As measured, unstrained Ga (Cmce) has a volume of 19.47 Å³/atom (diffraction). At the SevenNet-0 (machine-learned potential) level, Ga [Cmce, orthorhombic] (-0.5% biaxial strain in the (100) plane) (remark: doubtful: it relaxed to a cell whose proportions differ from the given one's by over 8%) shows a volume of 20 Å3/atom.
Measurements on unstrained TiAl2 (Cmmm) find a volume of 16.09 Å³/atom (diffraction). According to GGA-PBE, TiAl2 [Cmmm] (-1.2% biaxial strain in the (001) plane) has a volume of 16 Å3/atom.
At the SevenNet-0 (machine-learned potential) level, Na3TaNb2O9 [Cm, monoclinic] (remark: doubtful) shows a volume of 13 Å3/atom.
According to MACE-MPA-0 (machine-learned potential), VWC2 [Pmm2, orthorhombic] (-4.5% biaxial strain in the (001) plane) has a volume of 9 Å3/atom.
According to SevenNet-0 (machine-learned potential), NbSiC2 [P63mc, hexagonal] (remark: doubtful: it relaxed to a cell whose proportions differ from the given one's by over 8%) has a volume of 12 Å3/atom.
As measured, HGaO2 (Pnma) has a volume of 8.21 Å³/atom (303 K, diffraction). At the rSCAN level, α-HGaO2 [Pnma, orthorhombic] shows a volume of 8 Å3/atom.
According to GGA-PBE, MgAgP [Pnma, orthorhombic] (+3% biaxial strain in the (001) plane) has a volume of 18 Å3/atom.
According to PBE+D3(BJ), Ga2PN [P-4m2, tetragonal] has a volume of 16 Å3/atom.
At the PET-OMat-S (machine-learned potential) level, Nb3Cu [Pm-3m, cubic] shows a volume of 17 Å3/atom.
Measurements on Zn3In2S6 (P3m1) find a volume of 22.29 Å³/atom (diffraction). At the rev-vdW-DF2 level, Zn3In2S6 [P3m1, trigonal] shows a volume of 22 Å3/atom.
At the GGA-PBE level, CdZnSSe [P3m1] (at 2 GPa) shows a volume of 24 Å3/atom.
At the GGA-PBEsol level, ordered W0.75Mo0.25Ge0.25Si1.75 [Cm, monoclinic] (+1.2% biaxial strain in the (001) plane) shows a volume of 14 Å3/atom.
According to PET-OMat-S (machine-learned potential), AgAuB4C4 [P2/m, monoclinic] has a volume of 12 Å3/atom.
At the GGA-PBEsol level, Na2TaNbO6 [Pmm2] shows a volume of 12 Å3/atom.
At the GGA-PBEsol level, Fe2CoPtNi4 [Pmm2, orthorhombic] shows a volume of 11 Å3/atom.
According to MACE-MPA-0 (machine-learned potential), Co2NiSn2S2 [C2/m, monoclinic] (-1.5% biaxial strain in the (001) plane) has a volume of 16 Å3/atom.